{"compound": "Na₂MnSiO₇C", "space_group": "P2₁/m", "method": "r²SCAN+U shifted to the HSE06 gap", "refractive index at 589 nm in a direction 12° from the a axis": 1.79, "index of refraction along b at a wavelength of 589 nm": 1.83, "n (λ = 589 nm, E at 10° to c)": 1.97}
{"compound": "Bi₂PtFeHf₂", "space_group": "I4̄2d", "method": "r²SCAN shifted to the HSE06 gap", "ordinary refractive index at 589 nm": 6.09, "refractive index nc at 589 nm": 4.97}
{"compound": "Sr₂ICl₃", "space_group": "Amm2", "method": "r²SCAN+rVV10 shifted to the HSE06 gap", "refractive index n along [100] at λ = 589 nm": 1.73, "index of refraction along b at a wavelength of 589 nm": 1.69, "refractive index nc at 589 nm": 1.74}
{"compound": "TmHI2", "space_group": "R3m", "method": "r²SCAN+rVV10 shifted to the HSE06 gap", "ordinary refractive index at 589 nm": 2.45, "refractive index nc at 589 nm": 2.41}
{"compound": "K2AgAsBr6", "space_group": "R-3", "method": "r²SCAN+rVV10 shifted to the HSE06 gap", "ordinary refractive index at 589 nm": 2.59, "refractive index nc at 589 nm": 2.63}
{"compound": "Mn₂CaAsN", "space_group": "Cmcm", "method": "r²SCAN shifted to the HSE06 gap", "refractive index n along [100] at λ = 589 nm": 4.17, "index of refraction along b at a wavelength of 589 nm": 4.21, "refractive index nc at 589 nm": 4.09}
{"compound": "In₅CuTe₈", "space_group": "P4̄2m", "method": "r²SCAN+rVV10 shifted to the HSE06 gap", "ordinary refractive index at 589 nm": 3.68, "refractive index nc at 589 nm": 3.97}
{"compound": "ZnCaSi₂O₆", "space_group": "C2/c", "method": "r²SCAN shifted to the HSE06 gap", "refractive index at 589 nm in a direction 11° from the a axis": 1.63, "index of refraction along b at a wavelength of 589 nm": 1.65, "n (λ = 589 nm, E at 31° to c)": 1.68, "experiment": "refractive index = 1.72 (powder, at 589 nm, middle principal value, optical microscopy)"}
{"compound": "GaRuSbO6", "space_group": "P42nm", "method": "r²SCAN shifted to the HSE06 gap", "ordinary refractive index at 589 nm": 2.29, "refractive index nc at 589 nm": 2.51}
{"compound": "C₈H₈ClNO", "space_group": "Cc", "method": "r²SCAN+rVV10 shifted to the HSE06 gap", "n (λ = 589 nm, E at 37° to c)": 1.67, "index of refraction along b at a wavelength of 589 nm": 1.81, "refractive index at 589 nm in a direction 45° from the a axis": 1.92}
{"compound": "BaTeO4", "space_group": "I41/a", "method": "r²SCAN shifted to the HSE06 gap", "ordinary refractive index at 589 nm": 1.84, "refractive index nc at 589 nm": 1.83}
{"compound": "AlZn₂AsO₆", "space_group": "C2/c", "method": "r²SCAN shifted to the HSE06 gap", "refractive index at 589 nm in a direction 15° from the a axis": 1.87, "n (λ = 589 nm, E at 23° to c)": 1.89, "index of refraction along b at a wavelength of 589 nm": 1.90}